First-principles data

Task: estimate the r²SCAN+U result for triclinic MgCr2O2(PO4)2 in P-1.
Answer: conduction-band effective mass 3.00 m_0

Q: What does r²SCAN+U give for tetragonal Fr2EuF4 in I4/mmm?
A: The mean local plus induced spin moment per Eu atom is 6.98 μ_B.

Task: estimate the r2SCAN meta-GGA result for LaMn2Al9 in P6/mmm.
Answer: ħω_p 2.55 eV, root mean square (RMS) electron velocity on the Fermi surface 3.70 ×10⁵ m/s, bulk resistivity × electron mean free path 29.4 ×10⁻¹⁶ Ω m², ħω_p,min 2.10 eV, highest plasma frequency ωp in any direction 3.27 eV and product of resistivity and electron mean free path along the most favourable axis 16.8 ×10⁻¹⁶ Ω m²

Task: estimate the r²SCAN+rVV10 result for triclinic C12H14Cl2N2OS in P-1.
Answer: conduction-band density-of-states effective mass 7.8 m_0, effective DOS Nc (T = 300 K) 5.4e+20 cm⁻³, spacing of the two lowest CBs 0.02 eV, hole effective mass 13 m_0, valence band DOS mass 7.8 m_0 and valence band effective density of states Nv at room temperature 5.5e+20 cm⁻³

Task: estimate the r²SCAN+rVV10 result for monoclinic Tl2AgTaS4 in P21/c.
Answer: mean atoms-in-molecules (AIM) charge on Tl 0.65 e, mean atoms-in-molecules (AIM) charge on Ag 0.41 e, mean atoms-in-molecules (AIM) charge on Ta 2.04 e and mean atoms-in-molecules (AIM) charge on S -0.94 e

As measured, TeO3 (R-3c) has a band gap of 3.25 eV (VF3-type rhombohedral (phase I, beta-TeO3), powder).
Task: estimate the GW (G0W0@r²SCAN) result for rhombohedral TeO3 in R-3c.
Answer: calculated bandgap 3.36 eV

Q: What does r²SCAN+rVV10 give for monoclinic Mg(BF4)2 in C2/m?
A: The m*e (∥ layers) is 0.62 m_0, the conduction-band density-of-states effective mass is 0.63 m_0, the effective DOS Nc (T = 300 K) is 1.3e+19 cm⁻³, the spacing of the two lowest CBs is 3.97 eV, the hole effective mass is 9.8 m_0 and the in-plane hole effective mass m*h,∥ is 9.3 m_0.

Q: What does r2SCAN meta-GGA give for Mg2BiSe in R-3m?
A: The reflectance (λ = 450 nm) is 30 %, the reflectance (λ = 550 nm) is 44 %, the reflectance (λ = 633 nm) is 47 % and the reflectance (λ = 650 nm) is 47 %.

Q: What does r²SCAN shifted to the HSE06 gap give for trigonal SrAgRhF6 in P312?
A: The refractive index in the long-wavelength limit is 1.58, the optical dielectric constant is 2.50, the refractive index at 589 nm is 1.60, the optical anisotropy Δn in the long-wavelength limit is 0.027, the double refraction for 589 nm light is 0.031 and the reciprocal dispersive power is 47.

Task: estimate the r2SCAN meta-GGA result for orthorhombic EuZrS3 in Pnma.
Answer: Vzz at the Eu nucleus -4.08 ×10²¹ V/m², electric field gradient asymmetry η at the europium nucleus 0.31, unsigned quadrupole coupling constant (QCC) of Eu 89.1 MHz, highest-frequency Eu NQR line 26.2 MHz, Vzz at the Zr nucleus -4.07 ×10²¹ V/m² and electric field gradient asymmetry η at the zirconium nucleus 0.63

Q: What does r²SCAN+U give for rhombohedral MnIn2SnO6 in R3?
A: The B/G is 2.59, the longitudinal sound velocity is 6.16 km s⁻¹, the shear sound velocity is 3.11 km s⁻¹, the average sound velocity is 3.49 km s⁻¹, the θD is 448 K and the amorphous limit of the lattice thermal conductivity is 1.3 W/mK.

Task: estimate the r²SCAN+rVV10 result for rhombohedral Pm2GeCl2 in R-3m.
Answer: conduction-band density-of-states effective mass 1.4 m_0, effective DOS Nc (T = 300 K) 4.3e+19 cm⁻³, spacing of the two lowest CBs 2.06 eV, hole effective mass 1.0 m_0, valence band DOS mass 2.3 m_0 and valence band effective density of states Nv at room temperature 8.9e+19 cm⁻³

Q: What does r²SCAN+rVV10 shifted to the HSE06 gap give for C17H16N2O4S in P-1?
A: The optical absorption edge at 1 μm⁻¹ (direct transitions only) is 2.82 eV, the calculated blueshift of the absorption onset from the bandgap is 0.04 eV, the optical absorption edge at 10 μm⁻¹ (direct transitions only) is 2.87 eV, the direct optical absorption coefficient α at λ = 589 nm is 0.00 per μm and the ideal solar conversion efficiency of a 0.5 micron thick PV cell without phonon-assisted absorption is 5.6 %.

Q: What does r2SCAN meta-GGA give for rhombohedral AgBi2SbO6 in R3 (remark: elastically unstable)?
A: The mass density is 8.40 g/cm3.

As measured, Ag(NH3)CN (Pbcm) has a volume of 11.67 Å³/atom (150 K, diffraction).
Q: What does r²SCAN+rVV10 give for orthorhombic Ag(NH3)CN in Pbcm?
A: The mean atomic volume is 10.6 Å3/atom.

Task: estimate the r²SCAN+U result for monoclinic CaLaCuGaO5 in Cm.
Answer: average volume of calcium atoms by Bader partitioning 12.2 Å³, average volume of lanthanum atoms by Bader partitioning 18.0 Å³, average volume of copper atoms by Bader partitioning 8.6 Å³, average volume of gallium atoms by Bader partitioning 9.2 Å³ and average volume of oxygen atoms by Bader partitioning 13.9 Å³

Task: estimate the r2SCAN meta-GGA result for monoclinic NaGdAs2O7 in C2.
Answer: saturation magnetisation μ_0M_s 0.50 T

Q: What does r²SCAN+rVV10 give for Rb5HfS4 in Pmmn?
A: The number of interstitial electrons per formula unit is 0.32.

Task: estimate the r²SCAN+rVV10 result for rhombohedral Na2NbBr6 in R-3.
Answer: Nb local moment 0.70 μ_B

Q: What does r2SCAN meta-GGA give for monoclinic Mg4Sc3Si8O24 in P2?
A: The mean atoms-in-molecules (AIM) charge on Mg is 1.77 e, the mean atoms-in-molecules (AIM) charge on Sc is 2.01 e, the mean atoms-in-molecules (AIM) charge on Si is 3.33 e and the mean atoms-in-molecules (AIM) charge on O is -1.66 e.

Q: What does r²SCAN+rVV10 give for hexagonal BaBi2S4 in P-6?
A: The calculated bandgap is 1.51 eV.

Task: estimate the r2SCAN meta-GGA result for orthorhombic La3Ru in Cmcm.
Answer: CIE 1976 lightness 80, CIELAB a* -1, CIE b* 2 and C*ab 2

Task: estimate the r²SCAN+rVV10 result for AuInS2 in Ibam.
Answer: valence band DOS mass 0.62 m_0, valence band effective density of states Nv at room temperature 1.2e+19 cm⁻³ and energy separation ΔE to the next valence band 1.15 eV

Task: estimate the r²SCAN+rVV10 result for monoclinic C13H12N4O in P21.
Answer: mean atomic volume 9.3 Å3/atom

Q: What does r2SCAN meta-GGA give for orthorhombic VCr5Rh6 in Immm?
A: The mean atoms-in-molecules (AIM) charge on V is 1.21 e, the mean atoms-in-molecules (AIM) charge on Cr is 0.80 e and the mean atoms-in-molecules (AIM) charge on Rh is -0.87 e.

Q: What does r²SCAN+rVV10 give for monoclinic PdSb2S4 in P21/c?
A: The B/G is 2.04, the longitudinal sound velocity is 3.39 km s⁻¹, the shear sound velocity is 1.84 km s⁻¹, the average sound velocity is 2.06 km s⁻¹, the θD is 215 K and the amorphous limit of the lattice thermal conductivity is 0.48 W/mK.

Task: estimate the r2SCAN meta-GGA result for CaSnWO6 in P-31c.
Answer: average volume of calcium atoms by Bader partitioning 12.6 Å³, average volume of tin atoms by Bader partitioning 9.9 Å³, average volume of tungsten atoms by Bader partitioning 8.6 Å³ and average volume of oxygen atoms by Bader partitioning 14.8 Å³

Q: What does r2SCAN meta-GGA give for Na10O3Cl4 in I4/mmm?
A: The oxygen 2p occupation number per atom is 5.4, the oxygen 2p band centre (filled states only, valence band top at zero) is -0.28 eV, the chlorine 3p occupation number per atom is 5.7 and the chlorine 3p band centre (filled states only, valence band top at zero) is -3.43 eV.

Task: estimate the r2SCAN meta-GGA result for Ba2CaLa in P4mm.
Answer: ε1 at 633 nm -5.4 and imaginary permittivity ε″ at 633 nm 11

Task: estimate the r2SCAN meta-GGA result for tetragonal Ni4Cu in I4/m.
Answer: ħω_p 5.76 eV, root mean square (RMS) electron velocity on the Fermi surface 3.89 ×10⁵ m/s, bulk resistivity × electron mean free path 8.94 ×10⁻¹⁶ Ω m², ħω_p,min 5.66 eV, highest plasma frequency ωp in any direction 5.81 eV and product of resistivity and electron mean free path along the most favourable axis 8.61 ×10⁻¹⁶ Ω m²

Q: What does r2SCAN meta-GGA give for orthorhombic ZrPdZn2 in Pmmn?
A: The Vzz at the Zr nucleus is 4.31 ×10²¹ V/m², the electric field gradient asymmetry η at the zirconium nucleus is 0.17, the unsigned quadrupole coupling constant (QCC) of Zr is 18.4 MHz, the highest-frequency Zr NQR line is 5.47 MHz, the Vzz at the Pd nucleus is -4.72 ×10²¹ V/m² and the electric field gradient asymmetry η at the palladium nucleus is 0.68.

Task: estimate the r2SCAN meta-GGA result for orthorhombic LiAmO2 in Pnma.
Answer: formation energy -2.71 eV/atom